{"compound": "Ta₂MgS₆", "space_group": "#44", "method": "HSE06", "volume [Å³/atom]": 22}
{"compound": "CsAgO2", "space_group": "Pmmm", "method": "HSE06", "calculated band gap [eV]": 2.2}
{"compound": "ScLuAs₂O₈", "space_group": "#119", "system": "+3% shear strain between [001] and [100]", "method": "PBEsol", "energy relative to the unstrained cell [meV/atom]": 2.534, "shear stress [GPa]": 2.245}
{"compound": "Ru₂MoTi₃", "space_group": "#123", "method": "HSE06", "volume [Å³/atom]": 15}
{"compound": "Al₇CdCa₂", "space_group": "#99", "method": "SG4", "volume [Å³/atom]": 21}
{"compound": "ferroelectric LiNbO3", "space_group": "R3c", "method": "HSE06", "volume [Å³/atom]": 11, "experiment": "volume 10.63 Å³/atom (293 K, diffraction)"}
{"compound": "Co₂RuFeZr₂Sc₂", "space_group": "#107", "system": "-1.2% biaxial strain in the (001) plane", "method": "r2SCAN+rVV10", "volume [Å³/atom]": 15}
{"compound": "Cd5Hg3S8", "space_group": "P3m1", "system": "-3% biaxial strain in the (0001) plane, other dimensions held", "method": "PBEsol", "calculated band gap [eV]": 0.3}
{"compound": "Sc3Al3N2O6", "space_group": "C2/m", "method": "PBEsol", "elastic Debye temperature [K]": 638.9}
{"compound": "NiCoLaAs₂", "space_group": "#119", "system": "-2% uniaxial strain along [001]", "method": "PBEsol", "density of states within about 0.2 eV of the Fermi level [states/eV per atom]": 0.861, "spin polarisation near the Fermi level [%]": -40.15, "largest spin moment on one atom [μB]": 0.445, "energy relative to the unstrained cell [meV/atom]": 1.363, "uniaxial stress, positive in tension [GPa]": -1.660}
{"compound": "trilithium antimonide", "space_group": "#71", "method": "LDA", "remark": "doubtful", "hole mass (harmonic mean over directions) [m_e]": 0.274}
{"compound": "AuB₄", "space_group": "#166", "method": "MACE-MPA-0 (machine-learned potential)", "volume [Å³/atom]": 9}
{"compound": "ordered Sn₀.₇₅Ge₀.₂₅O₂", "space_group": "#71", "method": "optB88-vdW", "energy of mixing from GeO2 and SnO2 in the P42/mnm structure [meV/atom]": 31.32}
{"compound": "monoclinic gallium monotelluride", "system": "+4.5% uniaxial strain along [010]", "method": "HSE06+D3(BJ)", "calculated smallest direct gap [eV]": 1.262, "experiment": "unstrained GaTe (C2/m): band gap 1.66 eV (298 K)"}
{"compound": "Ag₄S₃O₃", "space_group": "#1", "system": "at 2.5 GPa", "method": "r2SCAN", "lowest optical phonon at the zone centre (negative if imaginary) [cm⁻¹]": 77.47}
{"compound": "bismuth antimonate", "space_group": "#1", "method": "BEEF-vdW", "remark": "doubtful", "mean electron effective mass [m_e]": 1.15}
{"compound": "Pt4InGa3Ge4", "space_group": "P-43m", "method": "HSE06", "formation energy [eV/atom]": -0.5}
{"compound": "Ba₃P₂Se₈", "space_group": "#166", "method": "SevenNet-0 (machine-learned potential)", "formation energy [eV/atom]": -1.1}
{"compound": "RuTiZrN₃", "space_group": "#149", "method": "PBEsol", "density of states within about 0.4 eV of the Fermi level [states/eV per atom]": 0.486, "shear modulus (Hill average) [GPa]": 135.5, "Young's modulus (Hill average) [GPa]": 351.4, "elastic constant C11 [GPa]": 420.4, "elastic constant C12 [GPa]": 185.7, "elastic constant C13 [GPa]": 200.3}
{"compound": "ottemannite ditin trisulfide", "system": "-1.5% biaxial strain in the (001) plane", "method": "rVV10", "volume [Å³/atom]": 24, "experiment": "unstrained Sn2S3 (Pnma): volume 23.28 Å³/atom (diffraction)"}
{"compound": "CaC₂N₂Se₂", "space_group": "#15", "system": "+1.2% uniaxial strain along [010]", "method": "PBEsol+D3(BJ)", "calculated smallest direct gap [eV]": 3.029}
{"compound": "GaCd₂AgSe₄", "space_group": "#121", "method": "LDA", "remark": "doubtful: the gap is so narrow that the bands may be inverted", "mean electron effective mass [m_e]": 0.03}
{"compound": "Hf2GaC", "space_group": "R-3m", "method": "PBEsol", "phonon-limited resistivity at 300 K [μΩ cm]": 16}
{"compound": "ScLi₂BO₄", "space_group": "#82", "method": "SevenNet-0 (machine-learned potential)", "elastic constant C44 [GPa]": 55.59, "Poisson's ratio (Hill average)": 0.318, "longitudinal speed of sound in a polycrystal [km/s]": 7.185, "transverse speed of sound in a polycrystal [km/s]": 3.711, "elastic Debye temperature [K]": 572.7}